At the DFT-PBE level, an Ag atom occupying a Cu lattice site in a sheet of CuSnO$_{2}$ (doped with 25% silver) (remark: doubtful) shows a work function of 5.3 eV.
In experiments on the (111) surface of Pd (Fm-3m), the work function is 5.44 eV ((111) face). According to DFT-PBE, Pd(111) (4.5 Å thick layer) has a work function of 5.3 eV.
According to DFT-PBE, TaInSe$_{2}$(11$\bar{2}$0) [P$\bar{6}$m2] (5.1 Å thick layer) has a work function of 4.2 eV.
According to optB88-vdW, TiGeSi(110) [F222] (6.3 Å thick layer) has a work function of 4.8 eV.
According to PBE+D3, the (0001) surface of beta-Sn3N4 [P63/m] (8.7 Å film) has a work function of 5.7 eV.
According to DFT-r2SCAN, HfNbCN(11$\bar{2}$0) [R3m] (4.8 Å thick layer) has a work function of 3.6 eV.
At the DFT-PBE level, the (110) surface of FeCu [P4/mmm] (8.7 Å film) shows a work function of 4.2 eV.
According to DFT-PBE, a sheet of 1T-TiSe2 [P-3m1] (4 layers) has a work function of 5.4 eV.
In experiments on V (bcc, Im-3m), the work function is 4.3 eV (photoelectric emission). At the DFT-PBEsol level, bcc V(110) (12.6 Å thick layer) shows a work function of 4.9 eV.
According to DFT (LDA), the (010) surface of IrPtGeSi [P21/m] (3.6 Å film) has a work function of 4.8 eV.
According to DFT-PBEsol, a slab model of the (100) surface of WO$_{2}$ (thickness ~10 Å, Se replacing the outermost O atoms) has a work function of 4.1 eV.
At the DFT-PBEsol level, ordered Hf$_{0.5}$Zr$_{0.5}$N(11$\bar{2}$0) [P$\bar{6}$m2] (7.9 Å thick layer) shows a work function of 3.9 eV.